We ran PET-MAD-S 1.6 (machine-learned potential) on TiNbCAs in P63mc and found that its Voigt–Reuss–Hill shear modulus is 117.6 GPa, its isotropic Young's modulus in the Voigt–Reuss–Hill (VRH) scheme is 287.9 GPa, its elastic tensor component C11 is 300.6 GPa, its elastic tensor component C12 is 96.32 GPa, its elastic tensor component C13 is 116.3 GPa and its elastic tensor component C33 is 311.1 GPa.

We ran DD-r²SCANH on CsPOBrCl3 in No. 1 and found that its calculated E_gap is 6.0 eV.

When RuAl7 intermetallic in No. 65 is calculated with PET-MAD-S 1.6 (machine-learned potential), the formation enthalpy is -0.2 eV per atom.

We ran DFT (r2SCAN) on NaLiLaYTe4 in No. 10 and found that its ρ is 5.004 g/cc, its average nearest-neighbour interatomic distance is 3.133 angstrom, its unit cell dimension a is 7.720 angstrom, its unit cell dimension b is 4.494 angstrom, its length of lattice vector c is 7.796 angstrom and its conventional unit cell angle β is 109.5 deg.

We ran optB86b-vdW on TiSb2Rh9 in No. 164 (remark: doubtful: it includes the strain energy of another functional's geometry) and found that its formation enthalpy is -0.4 eV per atom.

When magnesium titanium niobium oxide (Mg2TiNbO6) in No. 146 is calculated with MACE-MPA-0 (machine-learned potential), the atomic volume is 11 Å³/atom.

We ran PET-OMat-S (machine-learned potential) on Au2GeTe3 in Imm2 (remark: without LO-TO splitting) and found that its highest phonon wavenumber at q = 0 (without LO–TO splitting) is 187 1/cm.

When barium silver germanide (BaAg2Ge3) in No. 191 is calculated with r²SCAN+D3(BJ)-ATM, the atomic volume is 22 Å³/atom.

When tin phosphide (Sn3P4) in No. 215 is calculated with PET-OMat-S (machine-learned potential), the Voigt–Reuss–Hill shear modulus is 27.21 GPa, the isotropic Young's modulus in the Voigt–Reuss–Hill (VRH) scheme is 66.33 GPa, the elastic tensor component C11 is 64.41 GPa, the elastic tensor component C12 is 26.81 GPa, the elastic tensor component C44 is 34.86 GPa and the Poisson's ratio (Voigt–Reuss–Hill average) is 0.219.

We ran DFT (r2SCAN) on indium gallium aluminum antimonide (InGa2AlSb4) in No. 156 (remark: doubtful: the gap is so narrow that the bands may be inverted) and found that its m_e* is 0.05 m0.

We ran RPA@r²SCAN on yttrium copper silicide (YCuSi) in No. 187 (remark: doubtful: it includes the strain energy of another functional's geometry) and found that its formation enthalpy is -0.7 eV per atom.

We ran PBEsol+DMFT on Co2GaAl in P4/mmm and found that its largest paramagnetic-state d-shell local moment at long times is 0.170 μB, its maximum equal-time d-shell moment is 1.345 μB and its mass enhancement m*/m is 1.442.

We ran DFT (r2SCAN) on NaLuAs2O6 in No. 146 and found that its formation enthalpy is -2.0 eV per atom.

When calcium gold oxide (CaAuO2) in No. 12 is calculated with PET-OMAD-S (machine-learned potential), the Voigt–Reuss–Hill shear modulus is 36.13 GPa, the isotropic Young's modulus in the Voigt–Reuss–Hill (VRH) scheme is 96.89 GPa, the Poisson's ratio (Voigt–Reuss–Hill average) is 0.341, the longitudinal wave velocity of the polycrystalline aggregate is 4.294 km s⁻¹, the v_t (polycrystal) is 2.110 km s⁻¹ and the Debye temperature from elastic constants is 294.3 K.

We ran DFT (r2SCAN) on cesium gold cadmium iodide (Cs2AuCdI) in No. 129 (P = 4 GPa) and found that its atomic volume is 35 Å³/atom.

We ran SCAN+rVV10 on orthorhombic tungsten phosphide and found that its atomic volume is 14 Å³/atom. Measurements on it find a volume of 14.39 Å³/atom (diffraction).

When Cs4ZnAsP in R3m is calculated with DFT-PBEsol, the B_0 is 14 GPa.

We ran WC on Ru2AuAl3 intermetallic in No. 123 (lattice parameters set to Ru2CuAl3 values) and found that its DOS within ~0.2 eV of E_F is 0.236 states/eV per atom.

When yttrium indium sulfide (Y2InS) in No. 166 is calculated with SOGGA (remark: doubtful), the mean Fermi speed is 4.651 10⁵ m/s.

We ran TM on rutile SnO2 in P42/mnm and found that its atomic volume is 12 Å³/atom. As measured, it has a volume of 11.91 Å³/atom (diffraction).

When niobium diphosphide in No. 12 (-1% isotropic strain within the (001) plane) is calculated with AM05, the atomic volume is 15 Å³/atom.

We ran hybrid DFT (HSE06) on Nb3Au2 in I4/mmm (-1.2% biaxial strain in the (001) plane) and found that its lowest optical-branch frequency at the BZ center (negative for an imaginary mode) is 95.78 1/cm.

When Al3Ga2PAs4 in Imm2 (at 1 GPa) is calculated with TPSS, the calculated E_gap is 1.4 eV.

When Au4SnSiBi4 in No. 6 (+1.5% isotropic strain within the (001) plane) is calculated with DFT (LDA), the DOS within ~0.2 eV of E_F is 0.479 states/eV per atom.